Simulation summary

Calculations on TaGe (I41md) with GGA-PBEsol yield a density of states within about 0.2 eV of the Fermi level of 0.872 states/eV per atom and a mean Fermi velocity of 2.303 10⁵ m/s.
With HSE, we obtain for Cd4S3Te (Amm2) a calculated band gap of 1.14 eV.
With HISS, we obtain for Y$_5$C (R$\bar{3}$m, no. 166) (at the lattice parameters of La$_5$C) a density of states within about 0.2 eV of the Fermi level of 1.160 states/eV per atom.
Calculations on BiSb$_3$Se$_4$Te$_2$ (Cm, no. 8) with r2SCAN0 yield a calculated band gap of 1.13 eV.
With vdW-DF2, we obtain for La3HF2Cl6 (Cm) an energy of mixing from LaHCl2 and LaFCl2 in the R3m structure of -0.178 meV/atom.
Calculations on NaAlTe$_2$ (P$\bar{3}$m1, no. 164) with BEEF-vdW yield an elastic constant C13 of 16.69 GPa, an elastic constant C33 of 59.12 GPa, an elastic constant C44 of 16.69 GPa, a Poisson's ratio (Hill average) of 0.266, a longitudinal speed of sound in a polycrystal of 3.707 km/s and a transverse speed of sound in a polycrystal of 2.094 km/s.
Calculations on CsKZrF6 (P312) (-3% biaxial strain in the (10-10) plane) with PET-MAD-S 1.6 (machine-learned potential) yield a volume of 22.4 Å³ per atom.
Calculations on HgMgZnS$_2$Se (Pm, no. 6) with r²SCAN yield a volume of 23.7 Å³ per atom.
Calculations on AgYSSe (R3m, no. 160) (at the lattice parameters of NaYSSe) with HISS yield a calculated smallest direct gap of 3.764 eV.
Calculations on Hg$_2$Zn$_4$S$_5$Se (R3m, no. 160) with vdW-DF-cx yield an energy of formation of -0.65 eV per atom.
Calculations on trigonal BaSi2 (P-3m1) with GGA-PBEsol yield a lattice constant a of 4.036 Å, a lattice constant c of 5.197 Å, a density of 4.383 g/cm³, a mean distance to the nearest neighbour of 2.696 Å and a shortest distance from Ba to another atom of 3.269 Å. Experiment gives it a = 4.047, c = 5.33 Å (experimental value quoted from Evers) and a density of 4.26 g/cm³ (high-pressure form, EuGe2 type).
With GGA-PBEsol, we obtain for Sr$_3$VBiO$_8$ (R3m, no. 160) a calculated smallest direct gap of 1.630 eV.